DFT results

Q: What does GGA-PBE give for GeSi₄C [P3m1]?
A: The elastic Debye temperature θD is 594.1 K.

Q: What does r²SCAN give for ordered Ge₀.₅Si₀.₅O₂ [Cmmm]?
A: The calculated band gap is 3.97 eV.

Task: estimate the LDA result for a neutral Al_N center (next to 6 Al) in GaAl₂N₃ [P-3m1] (calculated in a cell of 24 atoms) (remark: doubtful: the moment doesn't fit the electron count, so bands are partly filled on this k-mesh).
Answer: calculated largest spacing between adjacent energy levels near the Fermi level 0.641 eV and calculated gap between the highest occupied and lowest unoccupied levels 0.000 eV
Experiment gives GaAl2N3 (alloy, P63mc) a band gap of 4.87 eV (film, optical transmittance and reflectance).

Q: What does GGA-PBE give for ordered Hf₀.₅Ti₀.₅O₂ [I-4m2]?
A: The E_form is -3.30 eV/atom.
In the lab, HfTiO4 (orthorhombic alpha-PbO2 type, disordered, Pbcn) shows a formation enthalpy of -2034 kJ/mol, or -3.513 eV/atom (powder, 298 K, oxide-melt solution calorimetry with tabulated oxide enthalpies).

Q: What does GGA-PBE give for Pt₂Ge₃(001) [Pnma] (9.3 Å thick film) (remark: doubtful: it includes the strain energy of another functional's geometry)?
A: The surface energy γ is 1.13 J m-2.

Q: What does GGA-PBEsol give for a Ge_Al center in NiCuAl [P3m1] (doped with 25% germanium)?
A: The mean density of states in a window of roughly ±0.4 eV centred on EF is 0.580 states/eV per atom.

Task: estimate the r²SCAN result for a neutral Sn_P center in InSnPBr [R3m] (28-atom supercell, referenced to the pure elements) (remark: doubtful: it includes the strain energy of another functional's geometry).
Answer: E_f 0.83 eV

Task: estimate the GGA-PBE result for CrB-type vanadium monoboride(001) (5.9 Å thick film).
Answer: mean distance to the closest neighbouring atom 1.965 Å, z_max − z_min of the slab's atomic positions 4.361 Å and minimum distance between any two atoms 1.742 Å